First-principles data

rhombohedral As2BeSn [R3m]; MACE-MPA-0+D3(BJ) (machine-learned potential); volume 22 Å³/atom
ferroelectric orthorhombic HfO2; SevenNet-l3i5 (machine-learned potential); volume 11 Å³/atom [measured: HfO2 (P21/c): volume = 11.53 Å³/atom (diffraction)]
3R-WSe2 [R3m]; rev-vdW-DF2; volume 21 Å³/atom [measured: WSe2 (P63/mmc): volume = 20.15 Å³/atom (diffraction)]
monoclinic Ge2I4La3Y [Pm]; PBE+D3(BJ); volume 35 Å³/atom
alpha-quartz O2Si; SevenNet-l3i5 (machine-learned potential); volume 13 Å³/atom [measured: volume = 12.62 Å³/atom (diffraction)]
tetragonal Hf2O8TiZr [I-4]; SevenNet-0+D3(BJ) (machine-learned potential); volume 11 Å³/atom
trigonal AlGa5N6 [P31m]; MACE-MPA-0 (machine-learned potential); volume 12 Å³/atom
Ge5Si [P3m1]; DFT-PBE; volume 23 Å³/atom
monoclinic BaSSe [Cc]; PET-OMat-S (machine-learned potential); volume 33 Å³/atom
monoclinic Ge3N8Si3 [Pm]; DFT-PBEsol; volume 11 Å³/atom
orthorhombic HfSi4Ti [F222]; DFT (r2SCAN); volume 15 Å³/atom
monoclinic Na4S5Se [Cm]; r²SCAN+rVV10; volume 21 Å³/atom
monoclinic N4SiSnZn2 [Pc]; DFT-PBE; volume 12 Å³/atom
trigonal Hg3S2Te [P3m1]; Stillinger-Weber (force field); volume 28 Å³/atom
NaCl-type GaN; WC; volume 10 Å³/atom [measured: GaN (P63mc): volume = 11.52 Å³/atom (diffraction)]
orthorhombic HfN5Nb2TaZr [Imm2]; DFT (r2SCAN); volume 11 Å³/atom
hexagonal N2NbZr [P-6m2]; MACE-MPA-0 (machine-learned potential); volume 11 Å³/atom
Sn5Ge11 [Pm]; r²SCAN+rVV10; volume 26 Å³/atom
trigonal BrI2P3Zn6 [P31m]; DFT-PBEsol; volume 25 Å³/atom
rock-salt ClCs [Fm-3m]; DFT-PBEsol; volume 41 Å³/atom [measured: volume = 43.24 Å³/atom (diffraction)]
Li4ZnCd3P4 [P-43m]; DFT-PBE; volume 18 Å³/atom
ZnCd3Se4 [P-43m]; PET-OMat-S (machine-learned potential); volume 28 Å³/atom
orthorhombic CrNbP [Pnma]; DFT-PBE; volume 14 Å³/atom
fcc Ca [Fm-3m]; MEAM (force field); volume 43 Å³/atom [measured: volume = 43.34 Å³/atom (diffraction)]